paraguanajuatite (Bi₂Se₃), at 6 GPa by PBE+D3 (remark: doubtful: the gap is so narrow that the bands may be crossed or inverted) -> calculated smallest direct gap 0.078 eV; vs experiment: Bi2Se3 (R-3m) at ambient pressure: band gap = 0.3 eV (298 K)
Sr2ZrTiO6 (space group Amm2) by mBJ -> calculated smallest direct gap 4.013 eV
PbSi₉ (space group I4̄, No. 82), +1.8% shear strain between [110] and [001] by HSE06@PBE -> calculated smallest direct gap 1.629 eV
Na₂TiO₃ (space group C2/c, No. 15), -0.5% uniaxial strain along [001] by r2SCAN0 -> calculated smallest direct gap 6.185 eV
BP, two-dimensional structure by PBE -> calculated smallest direct gap 0.907 eV
cubic HfO₂ by LDA -> calculated smallest direct gap 3.695 eV; vs experiment: HfO2 (monoclinic, P21/c): smallest direct gap = 5.61 eV (powder, 300 K, diffuse reflectance)
MgCdS₂ (space group R3m, No. 160), -3% biaxial strain in the (10-10) plane by GLLB-SC -> calculated smallest direct gap 3.506 eV
Al2PAs (space group R3m), +0.5% biaxial strain in the (0001) plane by GW (G0W0@PBE) -> calculated smallest direct gap 2.963 eV
AgInW₂O₈ (space group I4̄, No. 82) by HSE06@PBE -> calculated smallest direct gap 2.620 eV; vs experiment: AgInW2O8 (P2/c): band gap = 3.12 eV (nanostructure, UV-vis diffuse reflectance)
zhangpeishanite (BaFCl), on the lattice of BaFBr by GLLB-SC -> calculated smallest direct gap 9.702 eV
YAlO₃ (space group Pnma, No. 62) by HSE06@PBE -> calculated smallest direct gap 7.604 eV
rocksalt GaN by HSE06 -> calculated smallest direct gap 4.097 eV; vs experiment: GaN (wurtzite, P63mc): band gap = 3.4 eV (at Γ)
hexagonal La2O2S (space group P-3m1), -1.2% biaxial strain in the (10-10) plane by HSE06@PBE -> calculated smallest direct gap 4.881 eV
Hf₃ZrO₈ (space group P4̄m2, No. 115), -0.8% biaxial strain in the (110) plane by PBE -> calculated smallest direct gap 4.527 eV
HfGe2SiO8 (space group Pmmm), +1.5% uniaxial strain along [001] by r²SCAN -> calculated smallest direct gap 2.196 eV
In2Ga2SeTe3 (space group Fmm2) by LDA+SOC -> calculated smallest direct gap 0.378 eV
PbCaHfSnO₆ (space group F4̄3m, No. 216) by HSE06@PBE -> calculated smallest direct gap 4.950 eV
CuPt-ordered InGaAs₂ (space group R3m, No. 160), +3.6% biaxial strain in the (0001) plane by PBE (remark: doubtful: the gap is so narrow that the bands may be crossed or inverted) -> calculated smallest direct gap 0.137 eV; vs experiment: unstrained Ga0.5In0.5As (alloy, F-43m): band gap = 0.75 eV
Ge₅SiN₈ (space group R3̄m, No. 166) by PBE0@PBE -> calculated smallest direct gap 4.110 eV
Zn₄GeSiO₈ (space group I4̄, No. 82), -1% uniaxial strain along [110] by HSE03 -> calculated smallest direct gap 3.926 eV
rutile GeO₂ by PW91 -> calculated smallest direct gap 0.560 eV; vs experiment: band gap = 4.68 eV (rutile, 10 K, optical absorption)
CdI2-type HfS₂, +2% uniaxial strain along [1-100], other dimensions held by LDA -> calculated smallest direct gap 1.579 eV
GaY₂N₃ (space group P3m1, No. 156) by r2SCAN+rVV10 -> calculated smallest direct gap 1.194 eV
α-quartz BeF₂ by GW (G0W0@PBE) -> calculated smallest direct gap 13.14 eV
tetragonal BaTiO3 (space group P4mm), -1.5% biaxial strain in the (100) plane by PBE -> calculated smallest direct gap 2.262 eV; vs experiment: unstrained BaTiO3 (tetragonal, P4mm): smallest direct gap = 3.05 eV (single crystal, 298 K, from k^2 extrapolation, optical absorption edge)
rocksalt MgS (space group Fm3̄m, No. 225), +1.5% biaxial strain in the (001) plane by GW (G0W0@PBE) -> calculated smallest direct gap 4.838 eV
GaBP2 (space group P-4m2), on the lattice of AlBP2 by GW (G0W0@PBEsol) -> calculated smallest direct gap 1.452 eV
Ba₂ZrSi₂O₈ (space group P4bm, No. 100), +3% biaxial strain in the (001) plane by LDA -> calculated smallest direct gap 4.247 eV
GaAlO3 (space group Cm) by PBE -> calculated smallest direct gap 3.067 eV; vs experiment: GaAlO3 (alloy, R-3c): band gap = 6.45 eV (film, XPS energy-loss onset)
Ti₂N₂O (space group Cmc2₁, No. 36), -4.5% uniaxial strain along [100], other dimensions held by GW (G0W0@PBE) -> calculated smallest direct gap 3.627 eV
Mg₂SeTe (space group R3m, No. 160) by HSE06 -> calculated smallest direct gap 2.603 eV
Si₅GeN₈ (space group Pm, No. 6), +4.5% biaxial strain in the (001) plane, other dimensions held by MS2 -> calculated smallest direct gap 3.620 eV